Formula, Symmetry, Case, Functional, Remark, Result, experiment
hafnium germanate, "I-4m2, No. 119", -, DSH, -, "calculated direct gap Eg,dir 6.518 eV", -
Al3 Gd1 Pd2, "P6/mmm, No. 191", -, DFT-PBEsol, -, magnetization M 1.18 μ_B/atom, -
Cr1 O8 Rb1 Te2, "P-3, No. 147", -, PET-OMat-S (machine-learned potential), -, GH 14.14 GPa; VRH Young's modulus 33.91 GPa; stiffness matrix element C11 51.71 GPa; stiffness matrix element C12 9.32 GPa; stiffness matrix element C13 11.66 GPa; stiffness matrix element C33 18.62 GPa, -
In7AlSb8, Pmm2, -, DFT (r2SCAN), doubtful: the cell's symmetry or starting geometry may have kept it from a lower structure, mean density of states in a window of roughly ±0.4 eV centred on EF 0.408 states/eV per atom, -
Ti5S4Se6, C2/m, -, DFT (LDA), -, mean density of states in a window of roughly ±0.4 eV centred on EF 0.339 states/eV per atom, -
triuranium octoxide, "Cmmm, No. 65", initialized in the C222 phase, OFR2, doubtful, calculated energy band gap 0.00 eV, "U3O8 (Amm2): band gap = 1.89 eV (film, UV-vis spectroscopy)"
silica, "Ama2, No. 40", pressurized to 12 GPa, mBJ, doubtful, reciprocal of the direction-averaged inverse hole effective mass 5.657 m_0, -
I6 In1 Pb1 Sc1, "P312, No. 149", -, DSH, -, "calculated direct gap Eg,dir 3.378 eV", -
ordered PbSe0.5Te0.5, "P3m1, No. 156", -, evGW0@r2SCAN, -, "calculated direct gap Eg,dir 1.484 eV", "PbSe0.5Te0.5 (alloy, Fm-3m): band gap = 0.3 eV (300 K, optical gap)"
Ge1 O8 Si1 Ti2, "I-4, No. 82", -, SevenNet-0 (machine-learned potential), -, bulk modulus 198 GPa, -
Nb1 Sb1 Ti1, "Pnma, No. 62", -, PET-OMat-S (machine-learned potential), -, GH 58.72 GPa; VRH Young's modulus 152.8 GPa; energy per atom referenced to the I4mm structure -15.15 meV/atom; Poisson's ratio (Hill) 0.301; polycrystalline longitudinal elastic wave velocity vl 5.261 km s⁻¹; polycrystalline transverse sound velocity 2.808 km s⁻¹, -
ordered GaP0.6As0.4, "C2, No. 5", -, DFT (r2SCAN), -, "calculated direct gap Eg,dir 1.768 eV", "GaP0.6As0.4 (alloy, F-43m): smallest direct gap = 2.16 eV (polycrystal, 1e+17 carriers per cm³, 300 K, electroreflectance)"
Ti7InN2, Fm-3m, -, LDA (VWN), -, mean density of states in a window of roughly ±0.2 eV centred on EF 1.073 states/eV per atom, -
ordered Cd0.5Zn0.5Se, "P3m1, No. 156", "-3.6% (0001) biaxial strain, out-of-plane dimension fixed", DFT-PBEsol, -, strain energy 29.02 meV/atom; mean biaxial stress (tension positive) -5.270 GPa, -
Ta1 V1 W2, "Fm-3m, No. 225", -, DFT-PBEsol, -, stiffness matrix element C44 57.64 GPa; Poisson's ratio (Hill) 0.378; polycrystalline longitudinal elastic wave velocity vl 4.676 km s⁻¹; polycrystalline transverse sound velocity 2.069 km s⁻¹; θD^el 279.6 K, -
γ′-Ni3Al, Pm-3m, -, DFT-PBEsol, -, a-axis length 3.519 angstrom; mass density 7.737 g/cc; average nearest-neighbor distance 2.488 angstrom; minimum first-shell distance around Al 2.488 angstrom; longest Al–neighbour distance in the first coordination sphere 2.488 angstrom, "a = 3.57 Å (property table), density = 7.5 g/cm³"
Ca1 O6 Sr5, "C2/m, No. 12", -, hybrid DFT (HSE06), -, V/N 16.7 Å^3/atom, -
FePt4Pd3, I4/mmm, -, revTPSS, -, V/N 14.5 Å^3/atom, -
F6 Pt1 Tl2, "P-3m1, No. 164", -, r2SCANh, "doubtful: the step to a band edge, which was taken from another method's bands, may not hold here", strong-absorption onset (α = 10 μm⁻¹) 3.722 eV; optical reflectance for 589 nm light 10.24 %; n(589 nm) 1.941; n(193 nm) 2.539; extinction coefficient at 193 nm 0.307, -
Ca2Ir4ZnSn3, P-4m2, -, DFT-PBEsol, without LO-TO splitting, ω_max(Γ) 238 cm^-1, -
Nb8Ni3Ru, C2/m, -, hybrid DFT (HSE06), -, V/N 15.6 Å^3/atom, -
Ag3 Bi2 Cu3 Sn2, "Pm, No. 6", -, PET-OMat-S (machine-learned potential), -, min. optical phonon freq. at Γ (imag. as negative) 14.32 cm^-1, -
Mn2 Nb1 O8 V1, "P2/m, No. 10", -, DFT (r2SCAN), -, mean density of states in a window of roughly ±0.4 eV centred on EF 0.243 states/eV per atom; spin polarization around the Fermi energy 96.95 %; maximum spin magnetic moment on a single atom 3.345 μB, -
Ag1 Cu2 S8 Sn3, "R-3m, No. 166", -, hybrid DFT (HSE06), -, mean density of states in a window of roughly ±0.4 eV centred on EF 0.296 states/eV per atom, -